First-principles data

CsGaS3 (space group P21/c, No. 14), substitutional Sn impurity at the Ga site, substituted fraction x = 1/8 | LDA (remark: doubtful: it includes the strain energy of another functional's geometry) | energy of substitution: 2.02 eV
In2AlN3 (space group R3, No. 146) | HSE06 | calculated max. energy gap near E_F: 1.742 eV | calculated ε(lowest unoccupied) − ε(highest occupied): 1.742 eV
beta-magnesium silicide, substitutional Cr impurity at the Mg site, substituted fraction x = 1/32 | r2SCAN | energy of substitution: 1.10 eV
TaNi3 (space group P63/mmc), neutral Ta-on-Ni antisite, 24-atom cell | HSE06 | density of states N(E) averaged over approximately E_F ± 0.4 eV: 0.352 states/eV per atom
Mg3Cd2ZnSe6 (space group P3m1), Bi substituting for Se (next to 1 Mg and 3 Zn), 1 in 24 | LDA+U (remark: doubtful: the moment doesn't fit the electron count, so bands are partly filled on this k-mesh) | net spin magnetic moment per cell: 0.556 μ_B | maximum local spin moment: 0.215 μ_B
Ti5Ru (space group P63/mmc, No. 194), (10-10) surface plane, 4.7 Å thick | PBEsol+DMFT | largest paramagnetic-state d-shell local moment at long times: 0.312 μ_B | largest instantaneous d-shell magnetic moment: 1.668 μ_B | quasiparticle mass enhancement factor m*/m_b: 1.217
BaAg6In6 (space group C2/m), neutral In vacancy (site 2 of 3), 26-atom cell | r2SCAN | avg. 1NN radial relaxation around the defect (+ outward, − inward): -0.054 Å | maximum atomic displacement in the host lattice: 0.197 Å
UPdGa (space group P-62m, No. 189) | LDA | density of states N(E) averaged over approximately E_F ± 0.4 eV: 1.983 states/eV per atom | spin polarization near E_F: 64.39 % | maximum local spin moment: 1.759 μ_B
cubic Laves phase TiCo2, substitutional Mn impurity at the Co site, substituted fraction x = 1/16 | PBEsol (remark: doubtful: the average over energy may be far from the value at the Fermi level itself, and can even change the other way) | density of states N(E) averaged over approximately E_F ± 0.4 eV: 1.381 states/eV per atom
BaMg3 (space group Fm-3m, No. 225), (110) surface plane, 5.5 Å thick | r2SCAN | work function φ: 2.49 eV
La2IrGe3 (space group P6/mmm, No. 191), substitutional Hf impurity at the La site (next to 12 Ge), substituted fraction x = 1/8 | r2SCAN | energy of substitution: 2.60 eV
V2PtSi2 (space group P4/mbm, No. 127) | SevenNet-l3i5 (machine-learned potential) | G_VRH: 58.57 GPa | E_VRH: 160.0 GPa | single-crystal elastic constant C11: 321.0 GPa | single-crystal elastic constant C12: 187.8 GPa | single-crystal elastic constant C13: 173.6 GPa | single-crystal elastic constant C33: 188.2 GPa
Mo4S5Se2Te, sheet | r²SCAN+rVV10 (remark: doubtful) | valence band maximum below the vacuum level: 5.53 eV
Mg3PdAl3Ge2 (space group P-62m, No. 189) | r2SCAN | V/N: 17.5 Å³ per atom
Ga3NAsSb (space group Cm, No. 8), neutral Sb on the Ga site (site 1 of 3), simulation box of 36 atoms | PBEsol | density of states N(E) averaged over approximately E_F ± 0.4 eV: 0.194 states/eV per atom
Ti4WC4N (space group R-3m, No. 166), substitutional O impurity at the N site, substituted fraction x = 1/4 | r2SCAN | lattice parameter a: 3.050 Å | cell length c: 37.41 Å | mean distance between the dopant and its 6 nearest neighbours: 2.208 Å | relative change in mean atomic volume: 0.179 %
Fr2PdH6 (space group Fm-3m, No. 225) | PBEsol | K_0: 13 GPa
V3Ag2 (space group I4/mmm, No. 139), (110) surface plane, 8.5 Å thick | r²SCAN+SOC | density of states N(E) averaged over approximately E_F ± 0.2 eV: 0.775 states/eV per atom
magnesium acetylide (space group P42/mnm, No. 136), substitutional Br impurity at the Mg site, substituted fraction x = 1/16 | PBEsol (remark: doubtful) | calculated max. energy gap near E_F: 0.836 eV
VRh6Ga (space group P4/mmm), Ru substituting for Rh (next to 8 Rh and 4 V), 1 in 24 | PBEsol | density of states N(E) averaged over approximately E_F ± 0.4 eV: 0.913 states/eV per atom
AuAg (space group P-3m1), neutral He interstitial, 36-atom cell, Au-rich | PET-MAD-S 1.6 (machine-learned potential) | defect formation energy: 2.94 eV
InAlSe2 (space group P-1, No. 2) | r2SCAN | V/N: 28.1 Å³ per atom
Mo2Se3Te (space group P2/m, No. 10), nanosheet, 3-layer-thick film | HSE12s (remark: doubtful) | electron affinity: 4.27 eV
B2 barium telluride | HSE06 | V/N: 37.7 Å³ per atom [observed: BaTe (Fm-3m): volume = 42.62 Å³/atom (diffraction)]